Calculated properties

ordered SnS$_{0.5}$Se$_{1.5}$, atomically thin sheet / GGA-PBEsol (remark: doubtful) / m$_e$*: 0.32 m_e
CN$_2$Nb$_3$ (Pmmn, No. 59), -2% isotropic strain within the (001) plane / GGA-PBE / volume per atom: 10.7 Å³/atom
PtS2 (P-3m1), +0.8% biaxial strain in the (0001) plane / r2SCAN+D3(BJ)-ATM (remark: doubtful: it relaxed to a cell whose proportions differ from the given one's by over 8%; without LO-TO splitting) / top zone-centre optical mode: 341 cm^-1; vs observed: PtS2 (P-3m1): highest zone-centre phonon = 343 cm⁻¹ (film, Raman)
AsGaIn$_3$N$_3$ (Pm, No. 6), -3.6% axial strain along [100] at fixed cross-section / LDA / DOS near E$_F$ (about ±0.2 eV): 0.108 states/eV per atom / elastic strain energy: 16.15 meV per atom / uniaxial stress σ (positive in tension): -8.772 GPa
LiMn11O17 (R3m) / PBE+U / highest spin moment of any atom: 4.540 μB
4H-elemental silicon / CHGNet 0.3.0 (machine-learned potential) / volume per atom: 20.3 Å³/atom; vs observed: Si (Fd-3m): volume = 20.02 Å³/atom (diffraction)
In3AlP3As (Amm2) / GGA-PBE / volume per atom: 20.7 Å³/atom
magnesium zinc selenide MgZn$_2$Se$_3$ (P3m1, No. 156), with the lattice vectors of MgZn$_2$S$_3$ / GGA-PBEsol / average nearest-neighbour interatomic distance: 2.352 Å / average nearest-neighbor distance at the 4-coordinate Se site: 2.363 Å
wurtzite boron monophosphide (P6$_3$mc, No. 186), -1% isotropic strain within the (0001) plane / GFN1-xTB (tight binding) / orientationally averaged effective hole mass (harmonic average): 0.301 m_e / elastic strain energy: 3.282 meV per atom / mean biaxial stress (tension positive): -4.477 GPa
niobium(IV) oxide (I4$_1$/amd, No. 141) / GGA-PBE (remark: doubtful: it includes the strain energy of another functional's geometry) / ΔE relative to the rutile structure: 4.40 meV per atom
magnesium copper iron fluoride MgCuFeF$_6$ (P321, No. 150) / PBE+U / length of lattice vector a: 8.912 Å / lattice parameter c: 4.726 Å
HfSeTe (P2/m, No. 10), +2.4% axial strain along [100] at fixed cross-section / MACE-MPA-0+D3(BJ) (machine-learned potential) (remark: without LO-TO splitting) / top zone-centre optical mode: 191 cm^-1
C$_2$HfSi (P3m1, No. 156) / PET-OMAD-S (machine-learned potential) / volume per atom: 13.0 Å³/atom
t-zirconium oxide / PW91 / volume per atom: 11.5 Å³/atom; vs observed: volume = 11.13 Å³/atom (diffraction)
cobalt nickel silicide Co$_2$NiSi$_6$ (I4/mmm, No. 139), +2% isotropic strain within the (001) plane / r²SCAN / DOS near E$_F$ (about ±0.2 eV): 0.228 states/eV per atom
Ru-Co-Cu compound Ru$_2$Co$_3$Cu$_5$ (P$\bar{6}$m2, No. 187), +1% isotropic strain within the (10$\bar{1}$0) plane / PET-OMat-S (machine-learned potential) / elastic strain energy: 2.239 meV per atom / mean biaxial stress (tension positive): 2.913 GPa
rock-salt tin monotelluride, at 6 GPa / rSCAN / calculated VBM–CBM gap: 0.00 eV; vs observed: SnTe (NaCl type, Fm-3m) at ambient pressure: band gap = 0.18 eV (at L)
tungsten aluminum carbide W$_4$AlC$_3$ (P6$_3$/mmc, No. 194) / GGA-PBE / volume per atom: 12.2 Å³/atom
BrCrLiP (P3m1, No. 156), +1.5% isotropic strain within the (0001) plane / GGA-PBEsol / highest spin moment of any atom: 2.943 μB / elastic strain energy: 2.899 meV per atom / mean biaxial stress (tension positive): 1.828 GPa
lead titanium tin oxide Pb$_2$TiSnO$_6$ (P4/mmm, No. 123), at 10 GPa / GGA-PBEsol / calculated smallest direct gap: 1.759 eV
ordered Ge$_{1.5}$Si$_{1.5}$N$_4$ (P$\bar{6}$, No. 174), -1% uniaxial strain parallel to [0001] / GGA-PBEsol / ε(0): 9.2
strontium hafnium phosphide SrHfP$_2$ (R$\bar{3}$m, No. 166), at 2 GPa / revPBE / min. optical phonon freq. at Γ (imag. as negative): 102.4 cm^-1
Ba3Zr2SnO9 (Pmm2), on the lattice of Ba3Ti2SnO9 / r²SCAN / calculated VBM–CBM gap: 4.07 eV
Pb2HfTaO6 (Fm-3m) / revTPSS (remark: doubtful: it includes the strain energy of another functional's geometry) / formation enthalpy: -2.31 eV per atom